{"formula": "hexagonal RuN₃O₃Br", "sg": "P6₃mc, No. 186", "case": "fixed FeN₃O₃Br cell", "xc": "HSE06+D3", "remark": "doubtful", "hole mass (harmonic mean over directions) [m_e]": 2.266}
{"formula": "hexagonal ScAl₂P₆", "sg": "P6/mmm, No. 191", "xc": "r²SCAN", "volume [Å³/atom]": 19.0}
{"formula": "Y3Al3Ta2O14", "sg": "C2", "xc": "MACE-MPA-0 (machine-learned potential)", "lowest optical phonon at the zone centre (negative if imaginary) [cm⁻¹]": 66.41}
{"formula": "trigonal LaYCu₂O₄", "sg": "P3̄m1, No. 164", "xc": "WC", "volume [Å³/atom]": 16.6}
{"formula": "cubic Ca₆Tl₂O", "sg": "Fm3̄m, No. 225", "xc": "SevenNet-l3i5 (machine-learned potential)", "remark": "without LO-TO splitting", "highest zone-center phonon frequency [cm-1]": 232}
{"formula": "calcite-type InBO₃", "sg": "R3̄c, No. 167", "case": "[11̄00] axis strained uniaxially by +2%", "xc": "PBEsol", "volume [Å³/atom]": 10.5, "lab value": "unstrained InBO3 (R-3c): volume 10.36 Å³/atom (296 K, diffraction)"}
{"formula": "monoclinic CsLiCdSe₂", "sg": "P2/c, No. 13", "xc": "PET-MAD-S 1.6 (machine-learned potential)", "energy relative to the I-4m2 order [meV/atom]": 9.087}
{"formula": "monoclinic ordered Ga₀.₁₂₅Al₀.₈₇₅P₀.₂₅As₀.₇₅", "sg": "Pm, No. 6", "xc": "LDA", "calculated band gap [eV]": 1.32}
{"formula": "kesterite Cu2ZnGeS4", "sg": "I-4", "xc": "AM05", "hole mass (harmonic mean over directions) [m_e]": 0.360}
{"formula": "tetragonal Au₅Cu₃", "sg": "P4/mmm, No. 123", "xc": "EAM (force field)", "lowest optical phonon at the zone centre (negative if imaginary) [cm⁻¹]": 39.94}
{"formula": "rhombohedral ordered SbAsSe₁.₅Te₁.₅", "sg": "R3m, No. 160", "xc": "MACE-MPA-0+D3(BJ) (machine-learned potential)", "shear modulus (Hill average) [GPa]": 17.57, "Young's modulus (Hill average) [GPa]": 44.80, "elastic constant C11 [GPa]": 74.52, "elastic constant C12 [GPa]": 25.12, "elastic constant C13 [GPa]": 23.49, "elastic constant C33 [GPa]": 32.36}
{"formula": "BaCaAg2As2", "sg": "P-3m1", "xc": "HSE06", "calculated smallest direct gap [eV]": 0.530}
{"formula": "orthorhombic AgNaIn₂Te₄", "sg": "Fmm2, No. 42", "xc": "HSE06", "calculated band gap [eV]": 1.08}
{"formula": "AgAuNiSn", "sg": "P3m1", "case": "at 2.5 GPa", "xc": "r2SCAN-L", "volume [Å³/atom]": 17.6}
{"formula": "monoclinic ZrTa₃Pt₂Ge₄", "sg": "Cm, No. 8", "case": "[001] axis strained uniaxially by -0.5%", "xc": "HSE06", "density of states within about 0.2 eV of the Fermi level [states/eV per atom]": 0.287, "energy relative to the unstrained cell [meV/atom]": 0.173, "uniaxial stress, positive in tension [GPa]": -0.672}
{"formula": "tetragonal Zr₂Pt₂GaBi", "sg": "I4̄2d, No. 122", "xc": "PBEsol", "formation energy [eV/atom]": -0.88}